HISS gives the (11-20) GeSi$_3$C surface (R-3m) (3.6 Å thick film) a theoretical VBM–CBM gap of 0.00 eV. MACE-MPA-0 (machine-learned potential) gives rhenium at the aluminum position (next to 1 N) in Al$_6$C$_3$N$_2$ (R-3m) (sublattice concentration 1/24) a substitution energy E$_{sub}$ of 3.09 eV. r2SCAN+D3(BJ)+SOC predicts that Si substituting for As in rock-salt InAs (Fm-3m) (1 in 16) has an average DOS within approximately ±0.4 eV of the Fermi level of 0.506 states/eV per atom. HISS predicts that the (110) intermetallic Ti$_5$MoZn$_4$ surface (P4/mmm) (4.5 Å thick film) has an average DOS within approximately ±0.2 eV of the Fermi level of 0.460 states/eV per atom. DFT (r2SCAN) predicts that the nickel platinum silicide NiPtSi$_4$ (P4/mmm) has an atomic volume of 14.5 Å³ per atom. rev-vdW-DF2 predicts that a neutral B interstitial in HfTi4NbN6 (Pm) (24-atom cell, from the pure elements) (remark: doubtful: it includes the strain energy of another functional's geometry) has a defect formation energy of 5.67 eV. rVV10 predicts that a neutral molybdenum-on-selenium antisite (site 4 of 6) in NbMo$_3$Se$_6$Te$_2$ (P3m1) (supercell of 36 atoms) (remark: doubtful: the cells may differ in a second way, such as a distortion that only some of them made, so their differences needn't come from the stated change) has an average DOS within approximately ±0.4 eV of the Fermi level of 0.218 states/eV per atom. MACE-MPA-0 (machine-learned potential) gives the neutral hydrogen interstitial in hafnium tantalum carbide HfTaC$_2$ (R-3m) (28-atom supercell, elemental reference states) a defect formation energy of 1.25 eV. PET-OMat-S (machine-learned potential) gives the titanium vanadium sulfide TiV$_5$S$_6$ (P-31m) (remark: doubtful: the cell and its end members may not have kept one structure) a mixing energy relative to TiS and VS in the P63/mmc structure of 7.051 meV/atom. DFT (PBEsol) predicts that N substituting for O (site 7 of 7) in Eu2CoS2Te2O14 (P-1) (1 in 28) has a theoretical largest spacing between adjacent energy levels near the Fermi level of 0.963 eV and a theoretical E$_{gap}$ (HOMO-LUMO) of 0.000 eV. PET-MAD-S 1.6 (machine-learned potential) predicts that V10Mo (C2/m) has a minimum optical phonon frequency ω$_{min}$ at the Γ point (imaginary modes negative) of 157.3 cm^-1. PET-OMat-S (machine-learned potential) predicts that L12 ZnPt3 (Pm-3m) has an aggregate compressional wave velocity V$_P$ of 3.895 km/s, an aggregate shear-wave velocity V$_S$ of 1.805 km/s and a Debye temperature Θ$_D$ from the average sound velocity of 244.6 K. hybrid DFT (HSE06) predicts that the (100) face of neptunium palladium germanide NpPd$_2$Ge$_2$ (I4/mmm) (4.1 Å thick film) has a theoretical VBM–CBM gap of 0.00 eV. hybrid DFT (HSE06) gives the (010) surface of MgHgS2 (Cm) (8.2 Å film) a specific surface energy of 0.39 J m-2. DFT (r2SCAN) predicts that a (100)-oriented film of intermetallic HfAgZn (~8 Å thick, indexed on the ordered crystal's axes, outermost Ag replaced by Au) has a theoretical VBM–CBM gap of 0.00 eV. DFT (r2SCAN) gives the (101) surface of Rb4SSe (P4/mmm) (13.5 Å film) an IP of 3.08 eV. r2SCAN+D3(BJ) predicts that Sc4PdZnAl2 (R-3m) has an average DOS within approximately ±0.4 eV of the Fermi level of 0.584 states/eV per atom. DFT (r2SCAN) gives the chromium carbide Cr$_3$C$_2$ (Cmcm) an atomic volume of 8.8 Å³ per atom. Experimentally, Cr3C2 (Pnma) has a volume of 8.98 Å³/atom (diffraction). hybrid DFT (HSE06) gives a (010)-oriented film of hafnium oxide Hf$_4$O (around 14 Å in thickness) an average DOS within approximately ±0.2 eV of the Fermi level of 0.531 states/eV per atom. hybrid DFT (HSE06) predicts that arsenic at the sulfur position (next to 1 Th) in cesium barium thorium sulfide Cs$_2$BaThS$_4$ (P2/m) (As doping level: 25%) (remark: doubtful) has a theoretical largest spacing between adjacent energy levels near the Fermi level of 1.101 eV, a net magnetic moment of the simulation cell (spin only) of 0.333 μB and a highest spin magnetic moment among all atomic sites of 0.120 μB. AM05 predicts that Mg substituting for Ag (next to 12 Ag) in AuAg7 (Fm-3m) (1 in 28) has an average DOS within approximately ±0.4 eV of the Fermi level of 0.275 states/eV per atom. DFT (r2SCAN) predicts that SiGe5O12 (Cm) has an atomic volume of 14.3 Å³ per atom. HISS predicts that the strontium molybdenum oxide SrMoO$_4$ (P2$_1$/c) has a theoretical E$_g$^dir of 6.711 eV. BEEF-vdW gives the (010) ordered InP$_{0.4}$Sb$_{0.6}$ surface (Immm) (5.8 Å thick film) (remark: doubtful: it includes the strain energy of another functional's geometry) a specific surface energy of 0.26 J m-2.